When Ga4AlBAs6 (P3m1) is calculated with HSE06, the calculated direct band gap is 0.711 eV.
We ran PBEsol on Mg2SeTe (I-42d) (-0.75% biaxial strain in the (100) plane) and found that its calculated direct band gap is 2.258 eV.
We ran DSH on Br$_2$Cl$_4$Cs$_2$Se (No. 139) (ε$_{biax}$ = +1.5% in the (001) plane) and found that its calculated direct band gap is 4.281 eV.
We ran PBEsol+D3(BJ) on ordered AgAlS$_{0.5}$Te$_{0.5}$Se (No. 5) ((001) in-plane biaxial strain of +1%, no out-of-plane cell relaxation) and found that its calculated direct band gap is 1.109 eV.
We ran r2SCANh on LaO$_3$P (No. 160) (at the lattice parameters of LaAsO$_3$) and found that its calculated direct band gap is 4.402 eV.
When RuIn3 (P42/mnm) (+1.2% shear strain between [001] and [110]) is calculated with HSE06, the calculated direct band gap is 1.110 eV.
When CdF$_4$Rb$_2$ (No. 139) is calculated with HSE12, the calculated direct band gap is 7.601 eV.
We ran LDA on ZnSiN$_2$ (zinc silicon nitride) (No. 160) ((10-10) in-plane biaxial strain of -1.5%, no out-of-plane cell relaxation) and found that its calculated direct band gap is 1.020 eV.
We ran PBEsol on AgF$_6$Rb$_2$Rh (No. 225) and found that its calculated direct band gap is 1.291 eV.
When cubic BAs (F-43m) (+1% biaxial strain in the (110) plane) is calculated with HLE17, the calculated direct band gap is 3.544 eV. In the lab, unstrained BAs (zinc blende, F-43m) shows a smallest direct gap of 4.12 eV (300 K, spectroscopic ellipsometry).
We ran r²SCAN on STe (No. 1) (ε$_{biax}$ = -3% in the (001) plane) (remark: doubtful: it relaxed to a cell whose proportions differ from the given one's by over 8%) and found that its calculated direct band gap is 1.327 eV.
We ran MS-PBEl on In2O3 (Pbcn) (+3% biaxial strain in the (001) plane) and found that its calculated direct band gap is 1.027 eV. When unstrained In2O3 (cubic bixbyite, Ia-3) is measured, the band gap is 2.9 eV.
When LaO$_6$Pb$_2$Ta (No. 148) is calculated with LMBJ, the calculated direct band gap is 4.140 eV.
When CuIn4AlSe8 (P-42m) is calculated with HISS+SOC, the calculated direct band gap is 1.726 eV and the directional harmonic mean hole mass ⟨1/m$_h$*⟩⁻¹ is 0.471 m_e.
When MgHfO$_3$ (magnesium hafnate) (No. 63) is calculated with LAK, the calculated direct band gap is 4.537 eV.
We ran r²SCAN on Cd$_2$O$_6$SbY (No. 146) (+0.75% shear deformation between [0001] and [11-20]) and found that its calculated direct band gap is 2.502 eV.
When AlGa$_2$Te$_3$ (No. 12) (uniaxial strain ε = +1.2% along [010]) is calculated with MVS, the calculated direct band gap is 1.979 eV.
When BaAl2Se4 (I422) is calculated with HSE06, the calculated direct band gap is 4.180 eV.
We ran B3PW91 on AgCu$_2$PS$_4$ (No. 31) (ε$_{biax}$ = -0.8% in the (001) plane) and found that its calculated direct band gap is 2.982 eV.
When Br$_6$K$_3$Lu (No. 12) is calculated with HSE06, the calculated direct band gap is 5.593 eV.
We ran HSE06 on Na2ScSbS4 (P2/m) and found that its calculated direct band gap is 2.275 eV.
We ran HSE06 on BrIPb (No. 11) (ε$_{biax}$ = -1% in the (100) plane) and found that its calculated direct band gap is 3.196 eV.
We ran HISS on In$_3$N$_7$Sc$_4$ (No. 160) and found that its calculated direct band gap is 3.070 eV.
We ran PBEsol on Ge$_3$Si$_{11}$ (No. 160) and found that its calculated direct band gap is 1.162 eV.
We ran GW (G₀W₀@r2SCAN) on PtSiTi (No. 216) (ε$_{biax}$ = +0.5% in the (001) plane) and found that its calculated direct band gap is 2.333 eV.
When Ag$_2$CdSnTe$_4$ (No. 121) is calculated with r2SCAN0, the calculated direct band gap is 1.366 eV.
When Mg$_2$V$_2$O$_7$ (magnesium pyrovanadate) (No. 12) is calculated with TASK, the calculated direct band gap is 3.311 eV.
We ran M05 on Al$_3$As$_4$B (No. 25) and found that its calculated direct band gap is 2.448 eV.
When Ba$_2$O$_9$SrW$_2$ (No. 166) (+1.12% shear deformation between [1-100] and [0001]) is calculated with HSE06, the calculated direct band gap is 4.142 eV.
We ran DD-RSH-CAM on RbLiBr2 (Immm) (at 3 GPa) and found that its calculated direct band gap is 7.379 eV.
When SbGaF6 (R-3) is calculated with PBEsol, the calculated direct band gap is 4.035 eV.
We ran PBEsol on CsNa$_2$NbO$_4$ (No. 121) (at the lattice parameters of Na$_2$TlNbO$_4$) and found that its calculated direct band gap is 4.140 eV.